Calculated properties

compound  symmetry  case  method  remark  volume per atom [Å³ per atom]  lab value
orthorhombic InBi  Pmmn  -  PBE+D4  -  29.7  InBi (P4/nmm): volume = 29.88 Å³/atom (diffraction)
orthorhombic Ti3Co2NiSi3  Amm2  +3% uniaxial strain along [100]  PBEsol  -  12.8  -
rhombohedral SrSc2TiO6  R32  -  LDA  -  12.0  -
cubic Rh2Bi  Fm-3m  -  MACE-MPA-0 (machine-learned potential)  -  19.8  -
trigonal HfW2N3  P-3m1  -  PET-MAD-S 1.6 (machine-learned potential)  -  10.7  -
MoPt  P-6m2  -1% biaxial strain in the (0001) plane  PBEsol  -  14.8  -
orthorhombic Nb5MoN6  Amm2  +1% uniaxial strain along [010]  PET-OMAD-S (machine-learned potential)  -  10.4  -
orthorhombic Lu2Mn2O5  Pbam  -  PBE+U  -  13.3  -
rhombohedral AgIn2  R3m  -  PET-MAD-S 1.6 (machine-learned potential)  -  22.7  AgIn2 (I4/mcm): volume = 22.17 Å³/atom (diffraction)
tetragonal TaW  P4/nmm  -  LAK  -  17.6  -
trigonal LaLuO3  P3m1  -2% biaxial strain in the (0001) plane  WC  -  14.1  -
rock-salt InN  -  -  PBE  -  13.0  InN (P63mc): volume = 15.39 Å³/atom (diffraction)
rock-salt CaO  Fm-3m  at 9 GPa  PBE+D3  doubtful  12.9  CaO (Fm-3m) at ambient pressure: volume = 13.92 Å³/atom (300 K, diffraction)
orthorhombic AlB5P6  Amm2  -  PBE+D3(BJ)  -  16.5  -
Ga4AlPAs4  Cm  -  PET-OMat-S+D3(BJ) (machine-learned potential)  -  22.3  -
tetragonal Ta3TiVC5  I4mm  +2.25% uniaxial strain along [001]  MACE-MPA-0 (machine-learned potential)  -  10.8  -